{"formula": "CuZrGeAs", "sg": "P4/nmm", "xc": "DFT-r2SCAN", "lattice constant a [angstrom]": 3.710, "c-axis length [angstrom]": 9.688, "density ρ [g/cm³]": 7.528, "average distance from each atom to its closest neighbor [angstrom]": 2.609, "avg. distance from Ge to its 8 NNs [angstrom]": 2.746, "experimental value": "a = 3.716, c = 9.564 Å (single crystal, single-crystal X-ray diffraction)"}
{"formula": "Al3In3N5P", "sg": "Cm", "xc": "DFT-r2SCAN", "lattice constant a [angstrom]": 12.85, "b lattice parameter [angstrom]": 3.408, "c-axis length [angstrom]": 8.214}
{"formula": "cubic Laves phase Cr2Nb", "xc": "DFT-r2SCAN", "lattice constant a [angstrom]": 6.914, "experimental value": "a = 6.971 Å (MgCu2 type)"}
{"formula": "La3GeN", "case": "(100) surface slab, film thickness ~10 Å, plane indexed on the ordered lattice", "xc": "DFT-PBEsol", "lattice constant a [angstrom]": 5.011, "b lattice parameter [angstrom]": 6.978, "average distance from each atom to its closest neighbor [angstrom]": 2.556, "z_max − z_min of the atomic positions [angstrom]": 9.524}
{"formula": "AuBa2", "sg": "I41/amd", "case": "Ni at the Au position, 1/8 substitution", "xc": "DFT-r2SCAN", "lattice constant a [angstrom]": 9.436, "c-axis length [angstrom]": 13.39, "mean dopant-site bond length (CN = 6) [angstrom]": 3.111, "volumetric strain based on volume per atom [%]": -1.743}
{"formula": "Ti2HfGeO8", "sg": "Cmmm", "xc": "DFT-r2SCAN", "lattice constant a [angstrom]": 6.485, "b lattice parameter [angstrom]": 6.543, "c-axis length [angstrom]": 6.028, "density ρ [g/cm³]": 6.165, "average distance from each atom to its closest neighbor [angstrom]": 1.941, "avg. distance from Ge to its 6 NNs [angstrom]": 1.912}
{"formula": "Mn4NbZr", "sg": "F-43m", "case": "Pb at the Nb position, 1/4 substitution", "xc": "DFT-PBEsol", "lattice constant a [angstrom]": 6.866, "mean dopant-site bond length (CN = 16) [angstrom]": 2.903, "volumetric strain based on volume per atom [%]": 1.272}
{"formula": "Sn3TiS8", "sg": "P3m1", "case": "As at the S position (site 6 of 8), 1/24 substitution", "xc": "r2SCAN+D3(BJ)", "lattice constant a [angstrom]": 3.603, "c-axis length [angstrom]": 23.82, "mean dopant-site bond length (CN = 3) [angstrom]": 2.696, "volumetric strain based on volume per atom [%]": 0.528}